## K$_{2}$PbSe$_{2}$O$_{8}$ (space group R-3m, no. 166)
r2SCAN results
lattice constant a: 5.699 Å
lattice parameter c: 21.15 Å
ρ: 4.784 g/cm3
mean nearest-neighbour (NN) spacing: 1.874 Å
shortest center-to-vertex distance in the O coordination polyhedron: 1.637 Å
longest O bond length in the first coordination shell: 1.653 Å
expt.: a = 5.706, c = 21.134 Å (298 K, powder X-ray diffraction)

## In$_{2}$Ga$_{5}$Sb$_{7}$ (space group I-4m2, no. 119)
r2SCAN results
lattice constant a: 4.429 Å
lattice parameter c: 43.69 Å
ρ: 5.543 g/cm3
mean nearest-neighbour (NN) spacing: 2.691 Å

## PdAu$_{2}$Sn$_{4}$ (space group R-3m, no. 166), ε_[0001] = +1%, uniaxial
r2SCAN results
lattice constant a: 4.420 Å
lattice parameter c: 28.64 Å
ρ: 10.03 g/cm3
mean nearest-neighbour (NN) spacing: 2.771 Å
shortest center-to-vertex distance in the Pd coordination polyhedron: 2.775 Å
longest Pd bond length in the first coordination shell: 2.807 Å

## AlGaTe3 (space group Cc), +1% biaxial strain in the (100) plane
HSE06 results
lattice constant a: 7.415 Å
lattice parameter b: 12.79 Å
lattice parameter c: 7.499 Å
ρ: 4.821 g/cm3
mean nearest-neighbour (NN) spacing: 2.600 Å
shortest center-to-vertex distance in the Te coordination polyhedron: 2.557 Å

## Cd$_{3}$Zn$_{3}$S$_{2}$Se$_{4}$ (space group P3m1, no. 156)
r2SCAN results
lattice constant a: 4.090 Å
lattice parameter c: 20.36 Å
ρ: 5.142 g/cm3
mean nearest-neighbour (NN) spacing: 2.469 Å

## Au$_{2}$AgSn (space group P4/mmm, no. 123)
r2SCAN results
lattice constant a: 3.662 Å
lattice parameter c: 5.781 Å
ρ: 13.29 g/cm3
mean nearest-neighbour (NN) spacing: 2.849 Å

## PdAg (space group P-6m2, no. 187)
r2SCAN results
lattice constant a: 2.817 Å
lattice parameter c: 4.653 Å
ρ: 11.13 g/cm3
mean nearest-neighbour (NN) spacing: 2.817 Å

## Mn$_{3}$Ni (space group Pm-3m, no. 221)
r2SCAN results
remark: doubtful
lattice constant a: 3.460 Å

## BiPTe$_{2}$IBr (space group Pm, no. 6)
r2SCAN+D3(BJ) results
lattice constant a: 6.722 Å
lattice parameter b: 4.081 Å
lattice parameter c: 7.300 Å
ρ: 5.825 g/cm3
mean nearest-neighbour (NN) spacing: 2.763 Å
mean interatomic distance between iodine and its 3 nearest neighbouring atoms: 3.247 Å

## NaBO$_{2}$ (space group Cmc2$_{1}$, no. 36), ε_[010] = -3%, uniaxial
HSE06 results
lattice constant a: 4.240 Å
lattice parameter b: 11.21 Å
lattice parameter c: 4.459 Å
ρ: 2.062 g/cm3
mean nearest-neighbour (NN) spacing: 1.578 Å
shortest center-to-vertex distance in the Na coordination polyhedron: 2.279 Å
expt.: unstrained NaBO2 (hexagonal, R-3c): density = 2.464 g/cm³

## CuAu-ordered CuInS$_{2}$ (space group P-4m2, no. 115)
r2SCAN results
lattice constant a: 3.932 Å
lattice parameter c: 5.488 Å
ρ: 4.745 g/cm3
mean nearest-neighbour (NN) spacing: 2.357 Å
shortest center-to-vertex distance in the S coordination polyhedron: 2.313 Å
longest S bond length in the first coordination shell: 2.489 Å
expt.: a = 3.932, c = 5.498 Å (single crystal, single-crystal X-ray diffraction); CuInS2 (chalcopyrite, I-42d): density = 4.75 g/cm³

## ordered ZnS$_{0.75}$Te$_{0.25}$ (space group R3m, no. 160), ε_[0001] = -3%, uniaxial
HSE06 results
lattice constant a: 3.994 Å
lattice parameter c: 37.75 Å
ρ: 4.635 g/cm3
mean nearest-neighbour (NN) spacing: 2.356 Å
shortest center-to-vertex distance in the S coordination polyhedron: 2.303 Å
longest S bond length in the first coordination shell: 2.396 Å

## ZnTe (space group P6422), +1.2% biaxial strain in the (11-20) plane
HSE06 results
lattice constant a: 4.343 Å
lattice parameter c: 9.847 Å
ρ: 6.041 g/cm3
mean nearest-neighbour (NN) spacing: 2.708 Å
shortest center-to-vertex distance in the Te coordination polyhedron: 2.703 Å
longest Te bond length in the first coordination shell: 2.720 Å
expt.: unstrained ZnTe (cubic, F-43m): density = 5.72 g/cm³ (298 K)

## CuBiO$_{2}$ (space group C2/m, no. 12)
HSE06 results
lattice constant a: 11.54 Å
lattice parameter b: 3.586 Å
lattice parameter c: 6.939 Å
ρ: 7.140 g/cm3
mean nearest-neighbour (NN) spacing: 1.893 Å
interaxial angle β in the conventional cell: 99.45 degrees

## Al$_{2}$InGaPSb$_{3}$ (space group Amm2, no. 38)
r2SCAN results
lattice constant a: 4.315 Å
lattice parameter b: 8.634 Å
lattice parameter c: 12.17 Å
ρ: 4.650 g/cm3
mean nearest-neighbour (NN) spacing: 2.583 Å

## Tm$_{2}$In (space group P6$_{3}$/mmc, no. 194), under 4 GPa pressure
PBEsol results
lattice constant a: 5.170 Å
lattice parameter c: 6.528 Å
ρ: 9.950 g/cm3
mean nearest-neighbour (NN) spacing: 3.078 Å
shortest center-to-vertex distance in the In coordination polyhedron: 2.985 Å
longest In bond length in the first coordination shell: 3.402 Å
expt.: Tm2In (P63/mmc) at ambient pressure: a = 5.274, c = 6.621 Å (diffraction)

## Mg$_{2}$Zn$_{2}$S$_{3}$Te (space group P3m1, no. 156)
r2SCAN results
lattice constant a: 4.028 Å
lattice parameter c: 13.32 Å
ρ: 3.577 g/cm3
mean nearest-neighbour (NN) spacing: 2.433 Å

## LaRhAs (space group I4$_{1}$md, no. 109)
r2SCAN results
lattice constant a: 4.207 Å
lattice parameter c: 14.94 Å
ρ: 7.955 g/cm3
mean nearest-neighbour (NN) spacing: 2.707 Å
shortest center-to-vertex distance in the Rh coordination polyhedron: 2.455 Å
longest Rh bond length in the first coordination shell: 2.470 Å
expt.: a = 4.187, c = 14.95 Å (diffraction)

## BaSrBiBr (space group R-3m, no. 166)
r2SCAN results
lattice constant a: 5.492 Å
lattice parameter c: 39.04 Å
ρ: 5.022 g/cm3
mean nearest-neighbour (NN) spacing: 3.326 Å

## CsKLi$_{2}$Te$_{2}$ (space group P4mm, no. 99)
r2SCAN results
lattice constant a: 4.939 Å
lattice parameter c: 8.283 Å
ρ: 3.626 g/cm3
mean nearest-neighbour (NN) spacing: 3.133 Å
mean interatomic distance between lithium and its 4 nearest neighbouring atoms: 2.887 Å

## ZnAl$_{2}$Se$_{4}$ (space group P-42m, no. 111), ε_[110] = +1.5%, uniaxial
r2SCAN results
lattice constant a: 5.493 Å
lattice parameter c: 5.595 Å
ρ: 4.282 g/cm3
mean nearest-neighbour (NN) spacing: 2.421 Å
shortest center-to-vertex distance in the Zn coordination polyhedron: 2.461 Å
longest Zn bond length in the first coordination shell: 2.464 Å
expt.: unstrained ZnAl2Se4 (chalcopyrite type, I-4): density = 4.37 g/cm³

## Ag$_{2}$S (space group C2/m, no. 12)
rVV10 results
remark: doubtful
lattice constant a: 8.106 Å
lattice parameter b: 4.320 Å
lattice parameter c: 7.009 Å

## Ga$_{3}$AlAs$_{2}$Sb$_{2}$ (space group R3m, no. 160), ε_[1-100] = +1%, uniaxial
PBEsol results
lattice constant a: 4.206 Å
lattice parameter c: 40.79 Å
ρ: 5.055 g/cm3
mean nearest-neighbour (NN) spacing: 2.521 Å
shortest center-to-vertex distance in the Ga coordination polyhedron: 2.461 Å
longest Ga bond length in the first coordination shell: 2.652 Å

## NiAu$_{3}$ (space group I4/mmm, no. 139)
r2SCAN results
lattice constant a: 4.008 Å
lattice parameter c: 7.867 Å
ρ: 17.07 g/cm3
mean nearest-neighbour (NN) spacing: 2.808 Å